Simulation summary

crystal; functional; volume [Å³/atom]; measured
CaF2-type PtGa₂; PET-MAD-S 1.6 (machine-learned potential); 17.5; volume 17.21 Å³/atom (diffraction)